When rhombohedral Ag₂SnSbSe₄ (space group R3̄m) is calculated with DFT-r2SCAN, the magnetic moment per atom is 0.00 Bohr magnetons per atom.
When rhombohedral HgTl₂S (space group R3̄m) (NSP calculation) is calculated with r²SCAN+rVV10, the density is 9.18 g/cc, the E_coh per atom is 2.39 eV/atom and the DOS(E_F) is 0.19 per eV per atom.
When RbK3O2 (space group P-4m2) is calculated with DFT-r2SCAN, the r2SCAN-calculated ε_inf is 3.02.
When tetragonal Ra₂OsO₅ (space group P4/mmm) is calculated with DFT-r2SCAN, the formation enthalpy is -2.14 eV/atom.
We ran r²SCAN+D4 on rhombohedral Cu₂Al (space group R3m) and found that its magnetic moment per atom is 0.00 Bohr magnetons per atom.
When orthorhombic BaNi₅Si₃ (space group Cmcm) is calculated with DFT-r2SCAN, the magnetic moment per atom is 0.00 Bohr magnetons per atom.
When rhombohedral yttrium oxide chloride (space group R3̄m) is calculated with optB86b-vdW, the density is 4.07 g/cc and the decomposition energy (negative if stable) is -108 meV atom⁻¹.
When monoclinic ZrH₂Si₂O₅ (space group C2) is calculated with r²SCAN, of the electrons alone, the refraction index is 1.596 and the birefringence Δn is 0.062.
When tetragonal elemental silicon (space group I4₁/a) is calculated with DFT-PBE, the density is 2.57 g/cc, the decomposition energy (negative if stable) is 163 meV atom⁻¹, the E_coh per atom is 4.39 eV/atom and the DOS(E_F) is 0.05 per eV per atom. Measurements on Si (cubic, Fd-3m) find a density of 2.33 g/cm³ (298 K). Measurements on Si (diamond, Fd-3m) find a cohesive energy of 4.64 eV per atom (0 K).
We ran DFT-r2SCAN on monoclinic Y₂ScIr (space group P2₁/c) and found that its formation enthalpy is -0.61 eV/atom.
We ran DFT-r2SCAN on orthorhombic MgPH₂Br (space group Pmmn) and found that its formation enthalpy is -0.65 eV/atom.
When tetragonal CaCe(AsO₄)₂ (space group I4̄m2) is calculated with DFT-r2SCAN, the r2SCAN-calculated ε_inf is 4.26.
When hexagonal SrPa₂O₆ (space group P6₃/mcm) is calculated with DFT-r2SCAN, the formation enthalpy is -3.66 eV/atom.
We ran DFT-r2SCAN on hexagonal YbCuSb (space group P6₃/mmc) and found that its formation enthalpy is -0.78 eV/atom.
We ran DFT-r2SCAN on tetragonal NaTlHfF₆ (space group P4/nmm) and found that its V/N is 17.8 Å^3/atom.
When Tl2Ti2BrCl5 (space group C2) is calculated with r²SCAN+U+rVV10, the largest atomic magnetic moment is 1.48 μ_B, the μ_0M is 0.00 T and the energy of the lowest non-ferromagnetic order relative to the ferromagnetic state is -116 meV per magnetic atom.
When orthorhombic Nb₅BC₄ (space group Cmcm) is calculated with DFT-r2SCAN, the formation enthalpy is -0.69 eV/atom.
When rhombohedral Na₂TlGdCl₆ (space group R3̄) is calculated with r²SCAN+rVV10 (remark: the magnetic order is undecided), the magnetic moment per atom is 0.70 Bohr magnetons per atom.
When tetragonal MnNi₂Pt (space group P4/mmm) is calculated with r²SCAN with spin-orbit coupling in second variation, the MAE per unit volume K from r2SCAN is -0.64 MJ/m³, the MCA energy per magnetic site at the r²SCAN level is -0.067 meV and the r2SCAN m_orb at the site with the largest local moment is 0.010 μ_B.
We ran r²SCAN+rVV10 on monoclinic Se₄S₅ (space group C2) and found that its first-step O₂ uptake by mass is 33.6 %.
We ran DFT-PBE on tetragonal IrVO₄ (space group P4̄2₁m) and found that its formation enthalpy is -1.57 eV/atom.
We ran r²SCAN+U on tetragonal lanthanum vanadium trioxide (space group I4/mcm) and found that its V/N is 12.1 Å^3/atom. When LaVO3 (Pnma) is measured, the volume is 12.11 Å³/atom (diffraction).
We ran r²SCAN+rVV10 with independent particles and HSE06's gap on orthorhombic IrPS (space group Pca2₁) (gap: HSE06, wavelength: 589, thickness: 500) and found that its IPA optical dielectric constant is 11.76.
We ran DFT-PBE on Tl2ZrCl6 (space group Fm-3m) and found that its formation enthalpy is -1.56 eV/atom.
We ran DFT-PBE on RhPd8Pb (space group P4/m) and found that its density is 12.10 g/cc, its decomposition energy (negative if stable) is 46 meV atom⁻¹, its E_coh per atom is 3.90 eV/atom and its DOS(E_F) is 1.25 per eV per atom.
When orthorhombic Rb₂NiVS₄ (space group Fddd) is calculated with r²SCAN+rVV10, the largest atomic magnetic moment is 0.79 μ_B, the μ_0M is 0.00 T and the energy of the lowest non-ferromagnetic order relative to the ferromagnetic state is -2 meV per magnetic atom.
When orthorhombic CsLiBeCl₄ (space group Ama2) is calculated with DFT-PBE, the density is 2.27 g/cc, the decomposition energy (negative if stable) is 0 meV atom⁻¹ and the E_coh per atom is 3.47 eV/atom.
When tetragonal TbTiSi (space group P4/nmm) is calculated with DFT-r2SCAN (remark: 4f moments left out), the largest atomic magnetic moment is 0.69 μ_B, the μ_0M is 0.08 T, the magnitude of the spin polarization at the Fermi level is 28 % and the energy of the lowest non-ferromagnetic order relative to the ferromagnetic state is 41 meV per magnetic atom. Experiment gives it an ordered moment of 8.5 μB (for Tb, give or take 0.3, at 2 K, by neutron diffraction, on a powder).
When tetragonal silver orthosilicate (space group P4₂/n) is calculated with DFT-r2SCAN, the V/N is 14.5 Å^3/atom. Measurements on it find a volume of 14.75 Å³/atom (diffraction).
When LaMn6GaSn5 (space group R3m) is calculated with DFT-r2SCAN, the magnetic moment per atom is 0.00 Bohr magnetons per atom.
When Ca2MgWO6 (space group P21/c) is calculated with r²SCAN+U, the density is 5.52 g/cc and the decomposition energy (negative if stable) is -22 meV atom⁻¹.
We ran DFT-r2SCAN on cubic Cs₂TcBr₆ (space group Fm3̄m) and found that its density is 4.40 g/cc, its decomposition energy (negative if stable) is -139 meV atom⁻¹ and its E_coh per atom is 3.10 eV/atom.